DFT results

Q: What does AM05 give for wurtzite GaN (P63mc)?
A: The G_Hill is 109.3 GPa, the isotropic Young's modulus in the Voigt–Reuss–Hill (VRH) scheme is 274.3 GPa, the elastic tensor component C11 is 345.1 GPa, the elastic tensor component C12 is 123.9 GPa and the elastic tensor component C13 is 89.14 GPa.
Measurements on it find a shear modulus of 121 GPa (wurtzite, single crystal, indentation), a Young's modulus of 305 GPa (hexagonal, Voigt average of measured single-crystal stiffnesses), a C11 of 373 GPa (wurtzite, single crystal, GaN substrate), a C12 of 145 GPa (wurtzite) and a C13 of 106 GPa (wurtzite).

Task: estimate the GFN1-xTB (tight binding) result for In3AlN4 (Pm).
Answer: G_Hill 31.94 GPa, isotropic Young's modulus in the Voigt–Reuss–Hill (VRH) scheme 84.63 GPa, νH 0.325, estimated Vickers hardness (empirical correlation) 4.824 GPa, longitudinal wave velocity of the polycrystalline aggregate 4.717 km/s and transverse wave speed cT in a polycrystalline solid 2.403 km/s

Task: estimate the GFN1-xTB (tight binding) result for face-centered cubic wolfram (remark: doubtful: the cell is unstable against strain in DFT).
Answer: G_Hill 28.27 GPa, isotropic Young's modulus in the Voigt–Reuss–Hill (VRH) scheme 82.12 GPa, elastic tensor component C11 291.5 GPa, elastic tensor component C12 284.3 GPa and elastic tensor component C44 77.84 GPa
As measured, W (Im-3m) has a shear modulus of 161 GPa (polycrystal, 293 K). As measured, W (bcc, Im-3m) has a Young's modulus of 415 GPa.

Q: What does PW91 give for rock-salt yttrium(III) nitride?
A: The G_Hill is 121.7 GPa, the isotropic Young's modulus in the Voigt–Reuss–Hill (VRH) scheme is 291.7 GPa, the elastic tensor component C11 is 317.6 GPa, the elastic tensor component C12 is 82.99 GPa and the elastic tensor component C44 is 124.7 GPa.

Q: What does SevenNet-l3i5 (machine-learned potential) give for La2AsO2 (I4/mmm)?
A: The G_Hill is 27.65 GPa, the isotropic Young's modulus in the Voigt–Reuss–Hill (VRH) scheme is 70.86 GPa, the elastic tensor component C11 is 105.2 GPa, the elastic tensor component C12 is 58.66 GPa, the elastic tensor component C13 is 18.68 GPa and the elastic tensor component C33 is 93.32 GPa.

Q: What does MACE-MPA-0 (machine-learned potential) give for Sr₂HfGeO₆ (Fm3̄m, #225)?
A: The G_Hill is 100.0 GPa, the isotropic Young's modulus in the Voigt–Reuss–Hill (VRH) scheme is 249.7 GPa, the elastic tensor component C11 is 297.7 GPa, the elastic tensor component C12 is 99.04 GPa, the elastic tensor component C44 is 100.4 GPa and the νH is 0.248.

Task: estimate the MACE-MPA-0 (machine-learned potential) result for Ba₃HfTi₂O₉ (P3̄m1, #164).
Answer: G_Hill 98.88 GPa, isotropic Young's modulus in the Voigt–Reuss–Hill (VRH) scheme 246.9 GPa, elastic tensor component C11 300.9 GPa, elastic tensor component C12 99.48 GPa, elastic tensor component C13 92.09 GPa and elastic tensor component C33 302.4 GPa

Task: estimate the SevenNet-l3i5 (machine-learned potential) result for TiCo₆Si₆ (P6/mmm, #191).
Answer: G_Hill 88.44 GPa, isotropic Young's modulus in the Voigt–Reuss–Hill (VRH) scheme 233.0 GPa, elastic tensor component C11 289.0 GPa, elastic tensor component C12 130.2 GPa, elastic tensor component C13 160.0 GPa and elastic tensor component C33 510.8 GPa

Q: What does WC give for wurtzite aluminium arsenide (P6₃mc, #186)?
A: The G_Hill is 37.97 GPa, the isotropic Young's modulus in the Voigt–Reuss–Hill (VRH) scheme is 97.00 GPa, the elastic tensor component C11 is 128.6 GPa, the elastic tensor component C12 is 50.88 GPa and the elastic tensor component C13 is 36.82 GPa.
Experiment gives AlAs (F-43m) a shear modulus of 44 GPa and a Young's modulus of 116 GPa.

Q: What does DFT (PBEsol) give for CuAu-I ordered InGaAs2 (P-4m2) (remark: doubtful)?
A: The G_Hill is 30.21 GPa, the isotropic Young's modulus in the Voigt–Reuss–Hill (VRH) scheme is 77.88 GPa, the elastic tensor component C11 is 102.5 GPa, the elastic tensor component C12 is 34.21 GPa, the elastic tensor component C13 is 46.90 GPa and the elastic tensor component C33 is 92.86 GPa.

Q: What does DFT (PBE) give for wurtzite zinc monoselenide?
A: The G_Hill is 26.79 GPa, the isotropic Young's modulus in the Voigt–Reuss–Hill (VRH) scheme is 69.57 GPa, the elastic tensor component C11 is 95.56 GPa, the elastic tensor component C12 is 43.11 GPa and the elastic tensor component C13 is 32.06 GPa.
In the lab, ZnSe (F-43m) shows a shear modulus of 29.1 GPa and a Young's modulus of 70 GPa (CVD material).

Task: estimate the PET-OMat-S (machine-learned potential) result for Sr2MnCoO6 (P4/mmm).
Answer: G_Hill 70.06 GPa, isotropic Young's modulus in the Voigt–Reuss–Hill (VRH) scheme 176.3 GPa, elastic tensor component C11 193.7 GPa, elastic tensor component C12 90.82 GPa, elastic tensor component C13 87.79 GPa and elastic tensor component C33 176.6 GPa

Task: estimate the PET-OMat-S (machine-learned potential) result for SnSi₃ (Cmcm, #63).
Answer: G_Hill 44.14 GPa, isotropic Young's modulus in the Voigt–Reuss–Hill (VRH) scheme 109.2 GPa, νH 0.237, estimated Vickers hardness (empirical correlation) 6.665 GPa, longitudinal wave velocity of the polycrystalline aggregate 6.018 km/s and transverse wave speed cT in a polycrystalline solid 3.534 km/s

Q: What does PET-OMat-S (machine-learned potential) give for MoSn₃S₈ (R3̄m, #166)?
A: The G_Hill is 21.82 GPa, the isotropic Young's modulus in the Voigt–Reuss–Hill (VRH) scheme is 53.55 GPa, the elastic tensor component C11 is 57.86 GPa, the elastic tensor component C12 is 17.37 GPa, the elastic tensor component C13 is 15.83 GPa and the elastic tensor component C33 is 83.45 GPa.

Task: estimate the DFT (PBEsol) result for strontium aluminum niobate (P4/mmm, #123).
Answer: G_Hill 114.0 GPa, isotropic Young's modulus in the Voigt–Reuss–Hill (VRH) scheme 281.4 GPa, elastic tensor component C11 359.2 GPa, elastic tensor component C12 96.34 GPa and elastic tensor component C13 99.27 GPa

Q: What does PET-OMAD-S+D3(BJ) (machine-learned potential) give for In5BP2As4 (P1)?
A: The G_Hill is 26.73 GPa, the isotropic Young's modulus in the Voigt–Reuss–Hill (VRH) scheme is 69.18 GPa, the νH is 0.294, the longitudinal wave velocity of the polycrystalline aggregate is 4.135 km/s, the transverse wave speed cT in a polycrystalline solid is 2.233 km/s and the elastic Debye temperature θD is 255.7 K.

Task: estimate the DFT-LDA result for cubic strontium titanium trioxide.
Answer: G_Hill 124.7 GPa, isotropic Young's modulus in the Voigt–Reuss–Hill (VRH) scheme 310.0 GPa, elastic tensor component C11 381.9 GPa, elastic tensor component C12 111.0 GPa and elastic tensor component C44 118.0 GPa
In the lab, it shows a shear modulus of 117 GPa (perovskite, isotropic aggregate value), a Young's modulus of 285 GPa, a C11 of 316 GPa (cubic perovskite), a C12 of 105 GPa (cubic) and a C44 of 124 GPa (cubic perovskite, 298 K).

Task: estimate the MACE-MPA-0 (machine-learned potential) result for strontium gallate (Cc, #9).
Answer: G_Hill 35.94 GPa, isotropic Young's modulus in the Voigt–Reuss–Hill (VRH) scheme 91.00 GPa, νH 0.266, longitudinal wave velocity of the polycrystalline aggregate 4.971 km/s, transverse wave speed cT in a polycrystalline solid 2.807 km/s and elastic Debye temperature θD 375.8 K

Q: What does DFT (PBEsol) give for NaZnP (P4/nmm, #129)?
A: The G_Hill is 28.53 GPa, the isotropic Young's modulus in the Voigt–Reuss–Hill (VRH) scheme is 71.53 GPa, the elastic tensor component C11 is 114.4 GPa, the elastic tensor component C12 is 18.21 GPa and the elastic tensor component C13 is 24.16 GPa.

Task: estimate the PET-OMat-S (machine-learned potential) result for CrFe₃Si₄ (R3, #146).
Answer: G_Hill 125.5 GPa, isotropic Young's modulus in the Voigt–Reuss–Hill (VRH) scheme 309.6 GPa, elastic tensor component C11 373.3 GPa, elastic tensor component C12 110.4 GPa, elastic tensor component C13 101.4 GPa and elastic tensor component C33 367.6 GPa

Task: estimate the DFT (PBE) result for Ba₂S₃ (I4₁md, #109).
Answer: G_Hill 12.51 GPa, isotropic Young's modulus in the Voigt–Reuss–Hill (VRH) scheme 33.30 GPa, elastic tensor component C11 59.32 GPa, elastic tensor component C12 3.67 GPa and elastic tensor component C13 27.58 GPa

Q: What does Stillinger-Weber (force field) give for Cd₂HgSSe₂ (I4̄m2, #119)?
A: The G_Hill is 29.19 GPa, the isotropic Young's modulus in the Voigt–Reuss–Hill (VRH) scheme is 74.48 GPa, the elastic tensor component C11 is 97.05 GPa, the elastic tensor component C12 is 28.99 GPa, the elastic tensor component C13 is 39.73 GPa and the elastic tensor component C33 is 87.00 GPa.

Task: estimate the MACE-MPA-0 (machine-learned potential) result for Mn₂CoNi₂ (I4mm, #107).
Answer: G_Hill 86.51 GPa, isotropic Young's modulus in the Voigt–Reuss–Hill (VRH) scheme 224.8 GPa, elastic tensor component C11 330.3 GPa, elastic tensor component C12 79.35 GPa, elastic tensor component C13 150.5 GPa and elastic tensor component C33 259.8 GPa

Task: estimate the SevenNet-l3i5 (machine-learned potential) result for AgHgN (P6̄m2, #187) (remark: doubtful: the cell is unstable against strain in DFT).
Answer: G_Hill 15.96 GPa, isotropic Young's modulus in the Voigt–Reuss–Hill (VRH) scheme 44.61 GPa, elastic tensor component C11 92.35 GPa, elastic tensor component C12 72.11 GPa, elastic tensor component C13 42.13 GPa and elastic tensor component C33 159.7 GPa